1. (001)-oriented AgSr₄ surface (space group I4/m), film 8.1 angstroms in thickness: HSE06 hybrid DFT work function 2.64 eV
2. Hf2Zr5C3N4 (space group Cm), neutral Zr vacancy (site 3 of 5), 42-atom cell, from the pure elements: PET-OMat-S (machine-learned potential) energy of formation 3.37 eV
3. CaBaO₂ (space group P4/mmm): HSE06 hybrid DFT theoretical VBM–CBM gap 3.49 eV
4. RhCu₃Co₄Hf₈ (space group I4/mmm): r2SCAN meta-GGA net spin moment 0.23 Bohr magnetons per atom
5. Ir3CoSi2 (space group Pmc21), neutral Co-on-Ir antisite (next to 8 Ir and 5 Si), 24-atom cell, from the pure elements: r2SCAN+rVV10 (remark: doubtful: it includes the strain energy of another functional's geometry) energy of formation 0.15 eV
6. Sb₂Se (space group P3̄m1), Sb_Se⁰ defect (6-fold site), supercell size: 36 atoms, chemical potential limit: Sb-rich: HSE06+D3(BJ) (remark: doubtful: it includes the strain energy of another functional's geometry) energy of formation 0.46 eV
7. (112̄0)-oriented WTa₃C₃ surface (space group R3m), film 4.6 angstroms in thickness: r2SCAN meta-GGA γ_surf 3.28 J/m2
8. NiFeB (space group Pmma), V_Fe⁰ defect (11-fold site), 36-atom supercell: r2SCAN meta-GGA D(E) averaged from about 0.4 eV below to about 0.4 eV above E_F 0.587 states/eV per atom, spin polarization ratio near the Fermi energy -51.70 %, total magnetic moment per cell 30.92 μB, largest local magnetic moment (spin contribution) 2.850 μB
9. (101̄0)-oriented Sn₂CaTe₃ surface (space group P3̄m1), film 15.4 angstroms in thickness: GGA-PBEsol theoretical smallest valence-to-conduction band gap at the same k-point 0.719 eV
10. (001)-oriented AlAg surface (space group Fd3̄m), film 8.0 angstroms in thickness: GGA-PBEsol theoretical VBM–CBM gap 0.00 eV
11. Ni₇Co₂FeMn₂ (space group P4mm): r2SCAN meta-GGA a-axis lattice constant 3.508 Å, lattice constant c 10.85 Å
12. (100)-oriented Sn₅Se₅S surface (space group C2/m), film 12.2 angstroms in thickness: r2SCAN meta-GGA D(E) averaged from about 0.2 eV below to about 0.2 eV above E_F 0.497 states/eV per atom
13. TiNb₂Ge₂ (space group P4/mbm): r2SCAN meta-GGA ρ 7.673 g/cm3, average nearest-neighbour interatomic distance 2.591 Å, a-axis lattice constant 6.781 Å, lattice constant c 3.567 Å, mean interatomic distance between niobium and its 6 nearest neighbouring atoms 2.686 Å
14. Al₃Ga₂In₂As₇ (space group Cm), Ga_Al⁰ defect (site 3 of 3), 56-atom supercell, elemental reference states: HSE06 hybrid DFT (remark: doubtful: it includes the strain energy of another functional's geometry) energy of formation 0.35 eV
15. (110)-oriented ZnScY₂ surface (space group P4mm), film 12.1 angstroms in thickness: GGA-PBEsol D(E) averaged from about 0.2 eV below to about 0.2 eV above E_F 1.500 states/eV per atom
16. HgBe₃Te₂S₂ (space group Cmm2): HSE06 hybrid DFT CBM effective mass 0.20 m_0
17. Gd7RuI12 (space group R-3): GGA-PBEsol Voigt–Reuss–Hill shear modulus 10.39 GPa, VRH Young's modulus 24.38 GPa, single-crystal elastic constant C11 33.98 GPa, single-crystal elastic constant C12 9.75 GPa
18. In₃AuBa (space group Fmm2): GGA-PBEsol cell volume per atom 27.0 Å³/atom
19. (112̄0)-oriented AuCaSb surface (space group P6₃mc), film 9.3 angstroms in thickness: GGA-PBEsol average nearest-neighbour interatomic distance 2.802 Å, slab thickness between the outermost nuclei 7.358 Å, smallest interatomic separation 2.731 Å
20. SnPtTi₆ (space group Pm3̄), V_Sn⁰ defect, 32-atom supercell: GGA-PBEsol D(E) averaged from about 0.4 eV below to about 0.4 eV above E_F 1.276 states/eV per atom
21. monoclinic IrBaO₃ (space group C2/m): GGA-PBEsol a-axis lattice constant 9.924 Å, b 5.691 Å, lattice constant c 15.16 Å, β (conventional cell) 104.1 degrees [lab value: a = 10.018, b = 5.752, c = 15.187 Å (single crystal, 295 K, single-crystal XRD, on the paper's own axes)]
22. CuTa2O6 (space group Imm2), Nb substituting for Ta, 1 in 8: r2SCAN0 theoretical maximum gap around the Fermi energy 4.647 eV, theoretical HOMO-LUMO energy gap ΔE_HL 4.647 eV, total magnetic moment per cell 4 μB, largest local magnetic moment (spin contribution) 0.800 μB [lab value: undoped CuTa2O6 (phase not stated): band gap 2.4 eV (approximate)]
23. (101)-oriented CuAg₄Mg₅ surface (space group P4/mmm), film 12.6 angstroms in thickness: HSE12s work function 3.68 eV
24. (101̄0)-oriented AlAuCa surface (space group P6̄2m), film 18.5 angstroms in thickness: SOGGA work function 2.70 eV